First-principles data

r²SCAN predicts that YAl<sub>3</sub>C<sub>3</sub> [P6<sub>3</sub>/mmc, hexagonal] has a density of 3.913 g/cm³, a mean distance to the nearest neighbour of 2.098 Å, a lattice constant a of 3.419 Å, a lattice constant c of 17.26 Å and a mean distance from the Y site to its 6 nearest neighbours of 2.551 Å. PBE+D3 gives Sb<sub>3</sub>AsSe<sub>3</sub> [R3m, rhombohedral] (under uniaxial strain of +2.4% in the [1-100] direction, other dimensions fixed) a computed smallest direct gap of 1.127 eV. MS2 gives cubic CeO<sub>2</sub> ((111) in-plane biaxial strain of +1%) (remark: doubtful) a mean electron mass of 3.35 electron masses. GGA-PBEsol predicts that Cs2PbSe3 [C2/m] (remark: doubtful) has a hole mass (harmonic mean over directions) of 0.441 m_e. GGA-PBE gives SnSi<sub>5</sub>C<sub>6</sub> [Cm, monoclinic] ((001) in-plane biaxial strain of +2.4%) a hole mass (harmonic mean over directions) of 0.578 m_e. DFT-LDA predicts that YNbO4 [P-4m2] has a volume of 11.0 Å³ per atom. When YNbO4 (C2/c) is measured, the volume is 12.22 Å³/atom (diffraction). GGA-PBEsol predicts that a 2D sheet of Bi<sub>2</sub>InSbSe<sub>6</sub> (remark: doubtful) has an electron affinity of 4.79 eV. SCAN gives Hf<sub>4</sub>Ti<sub>3</sub>N<sub>7</sub> [C2/m, monoclinic] (remark: doubtful: it includes the strain energy of another functional's geometry) an energy of formation of -1.97 eV per atom. PBE+D3(BJ) predicts that Sc3SbTe6 [R3m] has a volume of 29.2 Å³ per atom. RPBE predicts that AuAg3In4 [P3m1] (+1.6% uniaxial strain along [0001]) has a density of states within about 0.2 eV of the Fermi level of 0.303 states/eV per atom. MACE-MPA-0 (machine-learned potential) gives Fe<sub>2</sub>RhCo [Cmmm, orthorhombic] a shear modulus (Hill average) of 83.50 GPa and a Young's modulus (Hill average) of 220.5 GPa. r²SCAN gives Rb<sub>2</sub>KMn<sub>2</sub>O<sub>4</sub> [Cmcm, orthorhombic] a largest spin moment on one atom of 3.470 μB. vdW-DF-cx predicts that LaYTa2O8 [P2] (+3% shear strain between [010] and [100]) has a mean electron mass of 1.79 electron masses. GGA-PBEsol gives Tl<sub>2</sub>MnGeTe<sub>4</sub> [I-42m, tetragonal] ((001) in-plane biaxial strain of +2.4%) a largest spin moment on one atom of 3.948 μB, an energy relative to the unstrained cell of 3.479 meV/atom and a mean in-plane stress, positive in tension of 0.893 GPa. GGA-PBEsol gives cubic CoSe2 [Pa-3] a density of 7.652 g/cm³, a mean distance to the nearest neighbour of 2.369 Å, a lattice constant a of 5.731 Å and a mean distance from the Se site to its 3 nearest neighbours of 2.369 Å. In the lab, it shows a density of 7.1618 g/cm³ (300 K) and a = 5.87 Å (trogtalite). WC gives ScAlN2 [P3m1] (remark: doubtful) a hole mass (harmonic mean over directions) of 4.712 m_e. TPSS predicts that InAl<sub>3</sub>O<sub>6</sub> [Cm, monoclinic] has a hole mass (harmonic mean over directions) of 2.946 m_e. r²SCAN gives face-centered cubic Pd a density of states within about 0.2 eV of the Fermi level of 2.077 states/eV per atom, a mean Fermi velocity of 2.878 10⁵ m/s and a melting point of 1534 K. Measurements on Pd (Fm-3m) find a melting point of 1554 °C (freezing point). PET-OMat-S (machine-learned potential) predicts that Mn3CuZn4 [Im-3m] has an energy of formation of 0.01 eV per atom. GGA-PBEsol gives monoclinic WO<sub>3</sub> [P2<sub>1</sub>/c, monoclinic] ((001) in-plane biaxial strain of +2%, no out-of-plane cell relaxation) (remark: doubtful) a hole mass (harmonic mean over directions) of 1.742 m_e. PET-OMAD-S (machine-learned potential) gives Cs<sub>2</sub>TeSe<sub>2</sub> [Cmc2<sub>1</sub>, orthorhombic] (under uniaxial strain of +1.6% in the [010] direction, other dimensions fixed) an energy relative to the unstrained cell of 0.833 meV/atom and a uniaxial stress, positive in tension of 0.465 GPa. GGA-PBE predicts that LaSbTe [P4/nmm] (+0.8% biaxial strain in the (110) plane) has an energy relative to the unstrained cell of 1.582 meV/atom and a mean in-plane stress, positive in tension of 0.985 GPa. optB88-vdW predicts that HfSnGe2O8 [I-4m2] (remark: doubtful: it includes the strain energy of another functional's geometry) has an energy of formation of -2.30 eV per atom. r²SCAN gives Cd<sub>2</sub>SeTe [Pmn2<sub>1</sub>, orthorhombic] (+4.5% shear deformation between [001] and [100]) a mean distance to the nearest neighbour of 2.702 Å, a shortest distance from Te to its first shell of neighbours of 2.809 Å and a longest distance from Te to its first shell of neighbours of 2.834 Å.